First-principles data

CHGNet 0.3.0 (machine-learned potential) run on Mn₄Ni₅ (I4/mmm, tetragonal) (remark: not the ground state) finished: volume = 11.9 Å³/atom
DFT-PBEsol run on ZrBi₂Sb (Cmc2₁, orthorhombic) finished: volume = 26.1 Å³/atom
PET-MAD-S 1.6 (machine-learned potential) run on BaAu4Sb2 (R-3m) finished: volume = 24.9 Å³/atom
DFT (LDA) run on CrPt₂Cd (P4/mmm, tetragonal) finished: volume = 14.6 Å³/atom
DFT-r2SCAN run on PdNiSn4 (P4/mmm), +0.75% uniaxial strain along [001] finished: volume = 21.5 Å³/atom
DFT-r2SCAN run on ordered Hf₁.₅Zr₀.₅O (C2/m, monoclinic) finished: volume = 15.4 Å³/atom
PET-OMat-S (machine-learned potential) run on UIr3B2 (P6/mmm), +1% uniaxial strain along [0001] finished: volume = 13.7 Å³/atom; vs lab value: unstrained UIr3B2 (P6/mmm): volume 13.24 Å³/atom (diffraction)
PET-MAD-S 1.6+D3(BJ) (machine-learned potential) run on ordered Zr₀.₂₅Ti₀.₇₅S₂ (R-3m, rhombohedral) finished: volume = 20.5 Å³/atom
DFT-PBEsol run on ordered Hg₀.₂Mg₀.₈Se₀.₄Te₀.₆ (R3m, rhombohedral), +0.8% [11-20] uniaxial strain finished: volume = 30.8 Å³/atom
PET-OMat-S (machine-learned potential) run on MgCuZn₂Se₄ (I-42m, tetragonal) finished: volume = 23.7 Å³/atom
DFT-PBEsol run on V₅CoSi₂ (P-4m2, tetragonal) finished: volume = 12.1 Å³/atom
DFT-PBEsol run on MnCuCo₄Sn₂ (P4/mmm, tetragonal) finished: volume = 12.7 Å³/atom